Calculated properties

| Formula | Symmetry | System | Method | Bulk modulus B0 [GPa] | expt. |
|---|---|---|---|---|---|
| TiHfCN | P4/mmm | - | r2SCAN meta-GGA | 269 | - |
| RbLi3I4 | Pm-3m | - | PET-OMAD-S (machine-learned potential) | 18 | - |
| rock-salt CsBr | - | - | DFT (PBE) | 10 | CsBr (Pm-3m): bulk modulus = 15.6 GPa (adiabatic) |
| rock-salt ScAs | Fm-3m | under 15 GPa | DFT-LDA | 156 | - |
| Ba2SrHg3 | P-3m1 | - | DFT (PBEsol) | 30 | - |
| wurtzite ZnSe | - | - | DFT (PBEsol) | 66 | ZnSe (F-43m): bulk modulus = 64.9 GPa (polycrystal, ultrasonic pulse-echo overlap) |
| MgO | Fm-3m | +3.38% shear strain between [001] and [110] | DFT (PBEsol) | 158 | unstrained MgO (periclase, Fm-3m): bulk modulus = 162 GPa (298 K) |
| Zn2SSe | P3m1 | -0.8% biaxial strain in the (0001) plane | DFT (PBEsol) | 75 | - |
| K4ICl3 | Pm-3m | - | DFT (PBE) | 14 | - |
| GaBNAs | P-6m2 | -1% biaxial strain parallel to (0001) | PBE+D3(BJ) | 82 | - |
| LiNi2Si | Fm-3m | - | DFT (PBEsol) | 165 | - |
| MgZn3Se4 | P-43m | - | PET-OMAD-S (machine-learned potential) | 57 | - |